orthorhombic Na2RbH3 [Immm, no. 71] / r2SCAN / calculated direct gap Eg,dir 3.643 eV
triclinic VYS4 [P-1, no. 2], at 2 GPa / PET-OMat-S+D3(BJ) (machine-learned potential) / lowest optical phonon frequency at Γ (imaginary shown as negative) 82.37 cm^-1
orthorhombic Al2Ga3InN6 [C222, no. 21] / optB88-vdW (remark: doubtful: it includes the strain energy of another functional's geometry) / ΔEf -0.83 eV atom⁻¹
PbN3Cl [P21/m], +1.6% uniaxial strain along [001] / HISS / calculated direct gap Eg,dir 4.189 eV
orthorhombic AuCs2As [Cmcm, no. 63], -1.5% biaxial strain in the (001) plane / LDA (remark: doubtful: it relaxed to a cell whose proportions differ from the given one's by over 8%) / volume per atom 31.4 A^3/atom
cubic BiRhSe [P213, no. 198] / PBEsol / calculated direct gap Eg,dir 0.656 eV
β-MoGe2 [I4/mmm] / BEEF-vdW / ΔEf -0.10 eV atom⁻¹
tetragonal AlInCu2Se4 [I-4, no. 82] / PET-OMAD-S (machine-learned potential) / modulus of rigidity (Hill average) 22.73 GPa / isotropic Young's modulus in the Voigt–Reuss–Hill (VRH) scheme 61.03 GPa / single-crystal elastic constant C11 82.33 GPa / single-crystal elastic constant C12 54.83 GPa / single-crystal elastic constant C13 56.12 GPa / single-crystal elastic constant C33 82.57 GPa
Ti2Ag [I4/mmm], +1% uniaxial strain along [100] / GAM (remark: without LO-TO splitting) / highest phonon wavenumber at q = 0 (without LO–TO splitting) 305 cm^-1
CuPdAu7 [P312] / rSCAN (remark: doubtful: it includes the strain energy of another functional's geometry) / formation energy referenced to the P-31m phases of Pd2Au7 and Cu2Au7 -6.334 meV per atom
B3N2P [I-4m2], +4.5% uniaxial strain along [100] / PBEsol (remark: without LO-TO splitting) / highest phonon wavenumber at q = 0 (without LO–TO splitting) 1006 cm^-1
orthorhombic SnHfGe2O8 [Cmmm, no. 65] / r2SCAN / S-wave velocity of the polycrystalline material 4.080 km s⁻¹ / Debye temperature from elastic constants 612.0 K
ilmenite-type ZnSiO3 [R-3], -2.25% uniaxial strain along [1-100], other dimensions held / r2SCAN / total energy per atom referenced to zero strain 6.719 meV per atom / tension-positive uniaxial stress -10.88 GPa
rhombohedral Al2AgNi [R3m, no. 160] / HSE12s+SOC / DOS within ~0.2 eV of EF 0.273 states/eV per atom / average electron speed at the Fermi level 7.990 10⁵ m/s
monoclinic Bi2Zn2Ca [C2/m, no. 12] / PBEsol / DOS within ~0.4 eV of EF 0.102 states/eV per atom
tetragonal SnHgK2Se4 [I-42m, no. 121], -1.5% biaxial strain in the (001) plane / HSE06 / cell parameter a 8.069 angstrom / cell parameter along the c axis 7.084 angstrom / ρ 5.137 g/cm³ / average nearest-neighbor distance ⟨dNN⟩ 2.783 angstrom / minimum first-shell distance around Hg 2.723 angstrom / longest Hg–neighbour distance in the first coordination sphere 2.723 angstrom [expt.: unstrained SnHgK2Se4 (tetragonal): density = 5.237 g/cm³ (X-ray density); unstrained SnHgK2Se4 (I-42m): a = 8.068, c = 6.95 Å (diffraction)]
Pb2MgSnSe4 [P2/m] / B1WC (remark: doubtful: the k-points may have missed a band edge, or a crossing of bands) / calculated bandgap 0.47 eV
cubic Cu3AsS4 [P-43m, no. 215] / rMS-RPBEl / DOS within ~0.2 eV of EF 0.310 states/eV per atom
rhombohedral Zn3CdSe3Te [R3m, no. 160] / GW (G0W0 from r2SCAN) / calculated direct gap Eg,dir 1.706 eV
rhombohedral In2LaKBr6 [R3, no. 146] / PET-OMat-S (machine-learned potential) / bulk elastic modulus 11 GPa
trigonal MnCd2Cl6 [P-31m, no. 162] / optB86b-vdW / total magnetic moment per atom 0.56 μ_B/atom
rhombohedral SnCdLi2Br6 [R3, no. 146], -1.5% biaxial strain in the (10-10) plane / HSE06 / calculated bandgap 3.32 eV
Li2GaBSe4 [I-4] / r2SCAN / electron band mass 0.45 m_0
trigonal Au2CaSrP2 [P-3m1, no. 164] / HSE06 / calculated bandgap 0.00 eV